Calculated properties

| Formula | Space group | Case | Method | Remark | Result | experiment |
|---|---|---|---|---|---|---|
| TlNaF2(11-20) | R-3m, no. 166 | 7.0 Å thick film | HSE06@PBE | - | calculated smallest direct gap 4.119 eV | - |
| ScInN2 | P4/mmm | - | HSE03 | - | calculated smallest direct gap 1.604 eV | - |
| LiAg | R-3m, no. 166 | - | PBEsol | - | density of states within about 0.4 eV of the Fermi level 0.288 states/eV per atom | - |
| Cs2SrPbF6 | Fm-3m, no. 225 | - | PBEsol | - | transverse speed of sound in a polycrystal 1.968 km/s; elastic Debye temperature 235.0 K | - |
| VNbO5 | C2/m | - | HSE06 | - | calculated band gap 2.2 eV | - |
| In3GaSb4(010) | Cm, no. 8 | 9.3 Å thick film | PBE | - | ionization potential 4.6 eV | - |
| TiVO4(100) | Pmn21, no. 31 | 5.8 Å thick film | r2SCAN | doubtful: it includes the strain energy of another functional's geometry | surface energy 1.2 J/m² | - |
| GaAl2P2N(100) | Imm2, no. 44 | 9.0 Å thick film | LDA | - | ionization potential 5.4 eV | - |
| Mg2Si | Fm-3m | (110) surface, 11.2 Å film | PBE+D3(BJ) | - | electron affinity 3.7 eV | - |
| GeBiSbSe4 | R3m, no. 160 | Sn substituting for Bi (Sn_Bi), 1/4 substitution | rev-vdW-DF2 | - | lattice constant a 4.039 Å; lattice constant c 38.95 Å; mean distance from the doped site to its 6 nearest neighbours 2.950 Å; change in volume per atom -1.373 % | - |
| Ge3Si3N8 | Cc, no. 9 | - | LDA | doubtful: it includes the strain energy of another functional's geometry | energy of formation -1.0 eV per atom | - |
| InGaNAs(11-20) | R3m, no. 160 | 5.7 Å thick film | PET-MAD-S 1.6 (machine-learned potential) | - | surface energy 0.8 J/m² | - |
| trisodium orthovanadate | I-42m, no. 121 | Mo substituting for vanadium (Mo_V), 1/4 substitution | PBEsol | doubtful | largest spin moment on one atom 0.301 μB | - |
| SnGeSi4O12 | C2, no. 5 | - | PBEsol | doubtful | hole mass (harmonic mean over directions) 3.760 m_e | - |
| FeCoB(010) | Ima2, no. 46 | 10.0 Å thick film | PBEsol | - | surface energy 3.6 J/m² | - |
| rutile germanium(IV) oxide | - | - | LDA | - | volume 9 Å³ per atom | volume = 9.20 Å³/atom (diffraction) |
| CdZn4SSe4 | Imm2, no. 44 | - | PBEsol | - | volume 23 Å³ per atom | - |
| NaAlO2 | Pna21 | (010) surface, 10.6 Å film | AM05 | doubtful: it includes the strain energy of another functional's geometry | surface energy 1.5 J/m² | - |
| PbSi5Ge4C2 | Cm, no. 8 | - | PET-MAD-S 1.6 (machine-learned potential) | - | shear modulus (Hill average) 55.13 GPa; Young's modulus (Hill average) 137.8 GPa; highest zone-centre vibration of the computed cell 728.5 cm⁻¹; energy of mixing from PbSi5Ge6 and PbSi5C6 in the Cm structure 237.7 meV/atom; Poisson's ratio (Hill average) 0.250; longitudinal speed of sound in a polycrystal 5.803 km/s | - |
| Si2GeSn(11-20) | R3m, no. 160 | hydrogen-terminated film, 10.3 Å thick | MS2 | - | ionization potential 4.8 eV | - |
| Hf4ZrC5 | Immm | - | r2SCAN | - | calculated band gap 0.0 eV | - |
| hexagonal diiron phosphide | - | Ni substituting for Fe (Ni_Fe) (15-fold site), 16.7% Ni doping | PBEsol | - | lattice constant a 5.729 Å; lattice constant c 3.387 Å; mean distance from the doped site to its 15 nearest neighbours 2.654 Å; change in volume per atom -0.041 % | - |
| ZrVSi2 | Pmn21 | - | LDA | - | density of states within about 0.2 eV of the Fermi level 0.666 states/eV per atom | - |
| Cd3ZnTe3S | R3m | - | PBEsol | - | mean electron mass 0.07 electron masses | - |
| NbWCN(010) | Cm, no. 8 | 4.4 Å thick film | CHGNet 0.3.0 (machine-learned potential) | - | surface energy 1.8 J/m² | - |
| KSb2(010) | C2/m, no. 12 | 8.4 Å thick film | PBE+D3(BJ) | - | calculated band gap 0.4 eV | - |
| HfMoC | P3m1, no. 156 | O substituting for C (O_C), 1/9 substitution | PBE | - | density of states within about 0.4 eV of the Fermi level 0.526 states/eV per atom | - |
| Ge2SiC | P3m1 | (11-20) surface, 7.0 Å film | LDA | - | ionization potential 4.5 eV | - |
| TiNbAl6 | C2/m, no. 12 | - | rVV10 | - | density of states within about 0.4 eV of the Fermi level 0.314 states/eV per atom | - |
| La2Br5Cl | Pm | - | PBE | doubtful: it includes the strain energy of another functional's geometry | energy of mixing from LaCl3 and LaBr3 in the P63/m structure 3.360 meV/atom | - |
| Si5C3Ge2 | I-4m2 | - | PW91 | - | density of states within about 0.4 eV of the Fermi level 0.211 states/eV per atom | - |
| BiSbSe2I2 | P21/m, no. 11 | two-dimensional structure, 1 ML | PBE+D3(BJ) | - | ionization potential 5.8 eV | - |